Calculated properties

Mo2Pd10Cu3Ag in Amm2 / HSE06 hybrid DFT / calculated band gap: 0.00 eV
BaH2TeO2F4 in Pmn2_1, (100) slab, 4.1 Å thick layer / PBEsol+D3(BJ) / calculated band gap: 5.06 eV [lab value: bulk BaH2TeO2F4 (Pmn21): optical gap = 5.9 eV]
PdCr2Te6 in P-31m / vdW-DF-C09 / calculated band gap: 0.00 eV
AlLiSe2 in I-42d / TASK / calculated band gap: 4.60 eV [lab value: AlLiSe2 (Pna21): band gap = 3.6 eV (powder, optical band gap)]
Al2Ca3Ge4 in C2/m, (110) slab, 3.8 Å thick layer / HSE06 hybrid DFT / calculated band gap: 0.55 eV
Cu3Ni2Pt in Cm, (010) slab, 5.2 Å thick layer / HSE03 / calculated band gap: 0.00 eV
In4BiLa3O12 in Pm / r2SCAN meta-GGA / calculated band gap: 3.46 eV
Bi2Ba4O in I4mm, (100) slab, 7.8 Å thick layer / PBEsol+D3(BJ) / calculated band gap: 0.00 eV
SrSnS2 in Cm / HSE06 hybrid DFT / calculated band gap: 0.87 eV
TiZrHf2N2 in Amm2 / HSE06 hybrid DFT / calculated band gap: 0.00 eV
YCuS2 in Pnma, (100) surface, 13.3 Å film / HSE06 hybrid DFT / calculated band gap: 2.89 eV
Sr4IrS6 in R-3c / r2SCAN meta-GGA / calculated band gap: 0.00 eV
V2TiC2 in R-3m / v2-sregTM / calculated band gap: 0.00 eV
Bi2RuNaO6 in P2_1/c, (001) slab, 12.0 Å thick layer / HSE06 hybrid DFT (remark: not the ground state) / calculated band gap: 1.54 eV
Au2Nb3 in I4/mmm / HISS / calculated band gap: 0.00 eV
SnGaTe in C2/m / HSE06+D3(BJ) (remark: doubtful) / calculated band gap: 0.30 eV
CrWB in Immm, (100) slab, 7.6 Å thick layer / HSE06 hybrid DFT / calculated band gap: 0.00 eV
IrFeLaSi2 in I-4m2, (100) slab, 12.2 Å thick layer / r2SCAN meta-GGA (remark: doubtful) / calculated band gap: 0.00 eV
Rh3Ta in R-3m, (0001) slab, 17.7 Å thick layer / DFT (PBEsol) / calculated band gap: 0.00 eV
Pd2SrP4, (100)-oriented film, approximately 10 Å thick, indexed in the unit cell of the ordered structure / DFT (PBEsol) / calculated band gap: 0.00 eV
Mn4NbP2 in P4_2/mnm, (001) slab, 7.2 Å thick layer / HSE06 hybrid DFT / calculated band gap: 0.00 eV
Sr2Cu, (110) film, about 8 Å thick / HSE06 hybrid DFT / calculated band gap: 0.00 eV
NiPtTa4, (101)-oriented film, about 8 Å thick, with palladium in place of the outermost nickel / HSE06 hybrid DFT / calculated band gap: 0.00 eV
ZrZn2F8 in C2/m, (001) slab, 12.8 Å thick layer / HSE06 hybrid DFT / calculated band gap: 7.06 eV